Calculated properties

trigonal Te by PBE+D3(BJ) -> cell parameter a 4.297 angstrom, c lattice constant 5.956 angstrom, density ρ 6.675 g/cm³, mean nearest-neighbor separation 2.938 angstrom, minimum first-shell distance around Te 2.938 angstrom, longest Te–neighbour distance in the first coordination sphere 2.938 angstrom [experimental value: a = 4.46 Å (trigonal), density = 6.24 g/cm³ (hexagonal-rhombohedral, metallic)]
cubic CsPbCl3 (space group Pm-3m), +1.6% biaxial strain in the (001) plane by GW (G0W0 from PBE) -> calculated Eg^dir 3.598 eV
monoclinic SiGe (space group Cm, no. 8) by PET-OMat-S (machine-learned potential) -> volume per atom 22.0 Å³ per atom
trigonal Mn-Fe compound MnFe2 (space group P-3m1, no. 164) by PBEsol -> mean density of states in a window of roughly ±0.2 eV centred on EF 1.283 states/eV per atom, avg. Fermi velocity vF 2.662 10⁵ m/s, spin polarization ratio near the Fermi energy 53.51 %, highest spin moment of any atom 2.067 Bohr magnetons
LaNi4Au (space group P-6m2), on the lattice of LaNi4Cu by r2SCAN -> net spin moment 0.18 μ_B/atom
cubic NaCsGeH6 (space group F-43m, no. 216) by PET-MAD-S 1.6 (machine-learned potential) -> enthalpy of formation 0.05 eV per atom
rock-salt HfC by r2SCAN -> polycrystalline Poisson's ratio ν (Hill average) 0.188, polycrystalline longitudinal sound velocity 6.395 km/s, transverse wave speed cT in a polycrystalline solid 3.965 km/s, Debye temperature from elastic constants 560.1 K [experimental value: Poisson's ratio = 0.17 (298 K), Debye temperature = 549 K (calorimetric, per gram-atom basis, average or preferred value, low-temperature heat capacity)]
FeMnB2 (space group Amm2) by r2SCAN -> net spin moment 1.05 μ_B/atom [experimental value: FeMnB2 (alloy, Pnma): saturation moment per atom = 0.6816 μB (magnetometry)]